Simulation summary

monoclinic Pb2ZrTiO6 in Pm, monoclinic / DFT-r2SCAN / CBM effective mass 0.63 mₑ
chalcopyrite AgAlS2 in I-42d, +2.4% biaxial strain in the (001) plane, other dimensions held / DFT-HSE06 / computed minimum direct band gap 3.059 eV / E_strained − E_unstrained 10.38 meV/atom / direction-averaged in-plane stress σ_ip (positive for tension) 3.116 GPa [experiment: unstrained AgAlS2 (I-42d): band gap = 3.13 eV (single crystal, room-temperature gap)]
LiZrIrPb in F-43m / vdW-DF-cx / heat of formation -0.48 eV per atom
orthorhombic AgCuSb2 in Amm2, orthorhombic / HISS+SOC / computed band gap 0.00 eV
Sr2AuO2Br in R-3m / DFT-PBEsol (remark: doubtful) / reciprocal of the direction-averaged inverse hole effective mass 5.763 mₑ
monoclinic ZrPtSe2Te2 in Pm, monoclinic / r2SCAN+D3(BJ) / atomic volume 25.6 Å³/atom
orthorhombic NbV3Ni8 in Immm, orthorhombic, (001)-plane biaxial strain: +1% / DFT-PBEsol / mean density of states in a window of roughly ±0.4 eV centred on E_F 0.781 states/eV per atom / E_strained − E_unstrained 3.400 meV/atom / direction-averaged in-plane stress σ_ip (positive for tension) 4.506 GPa
rhombohedral Ba2HgO3 in R-3m, rhombohedral / DFT-PBEsol / bulk elastic modulus 62 GPa
tetragonal PdCuGa2 in P4/mmm, tetragonal / PET-OMAD-S (machine-learned potential) / G_Hill 29.13 GPa / Young's modulus (Voigt–Reuss–Hill average) 81.36 GPa / elastic stiffness constant C11 184.6 GPa / elastic stiffness constant C12 89.82 GPa / elastic stiffness constant C13 120.7 GPa / elastic stiffness constant C33 145.7 GPa
delta-Al3Ni2 in P-3m1, trigonal, uniaxial strain ε = -3% along [11-20] / DFT (LDA) / mean density of states in a window of roughly ±0.2 eV centred on E_F 0.260 states/eV per atom / E_strained − E_unstrained 8.503 meV/atom / applied uniaxial stress (σ > 0 for tension) -6.940 GPa
tetragonal Sr2TaO4 in I4/mmm, tetragonal, at p = 2 GPa / DFT-r2SCAN / atomic volume 14.4 Å³/atom
rhombohedral CrB3 in R-3m, rhombohedral, lattice fixed to that of WB3 / DFT (LDA) / computed band gap 0.00 eV
Ca2MgTe3 in P-3m1 / DFT-HSE06 / computed minimum direct band gap 3.204 eV
rhombohedral Ge2SiN4 in R3m, rhombohedral / HSEsol / computed band gap 3.17 eV
Sc2PBi in P63/mmc, at 2 GPa / DFT-r2SCAN / (V − V_0)/V_0 -2.395 %
tetragonal ZrAgGa2 in P4/mmm, tetragonal, (001)-plane biaxial strain: +3% / PET-OMAD-S (machine-learned potential) / lowest Γ-point phonon frequency excluding acoustic modes (imaginary reported as negative) 91.23 cm⁻¹
trigonal Li2BaCaSb2 in P-3m1, trigonal / AM05 / computed minimum direct band gap 0.684 eV
orthorhombic TaNbGe in Fmmm, orthorhombic, uniaxial strain ε = +1% along [001] / DFT-PBEsol / lowest Γ-point phonon frequency excluding acoustic modes (imaginary reported as negative) 88.67 cm⁻¹
rhombohedral In4N2PAs in R3m, rhombohedral / HISS / mean density of states in a window of roughly ±0.2 eV centred on E_F 0.068 states/eV per atom
ZrTiAu in I4mm / DFT-r2SCAN / calculated density 9.779 g/cc / mean nearest-neighbour distance 2.830 Å / a 3.167 Å / unit-cell edge length c 11.38 Å / mean Au-site bond distance (CN = 13) 3.043 Å
trigonal Mo3S3Se2Te in P3m1, trigonal, uniaxial strain ε = +0.8% along [1-100] / HSE06+D3(BJ) / atomic volume 18.4 Å³/atom
orthorhombic YTiAg4 in Cmmm, orthorhombic / optB88-vdW (remark: doubtful: it includes the strain energy of another functional's geometry) / heat of formation -0.13 eV per atom
SrPd2SiAs in I4mm / DFT-r2SCAN / lowest Γ-point phonon frequency excluding acoustic modes (imaginary reported as negative) 78.35 cm⁻¹
Au2Al in Cmc21 / DFT (LDA) (remark: doubtful: it relaxed to a cell whose proportions differ from the given one's by over 8%) / atomic volume 16.5 Å³/atom
WCu3 in Pmm2 / BEEF-vdW / heat of formation 0.36 eV per atom
Ge3Si11 in I-4m2, on the lattice of Sn3Si11 / DFT-HSE06 / computed band gap 1.17 eV
tetragonal Ga5P2AsSb2 in I-4m2, tetragonal / DFT-r2SCAN / CBM effective mass 0.07 mₑ
tetragonal W2Nb2GeSi7 in P4mm, tetragonal / DFT-PBEsol (remark: without LO-TO splitting) / top zone-centre optical mode 413 cm⁻¹
K3VO4 in I-42m, -2% biaxial strain in the (001) plane / DFT-r2SCAN / computed band gap 4.18 eV
SrMg2H6 in P-31m / r2SCAN+D4 / static dielectric constant 13.6
SrPbSO6 in P312 / BEEF-vdW / atomic volume 14.1 Å³/atom
HP1-SiS2 / MS1 / computed minimum direct band gap 4.030 eV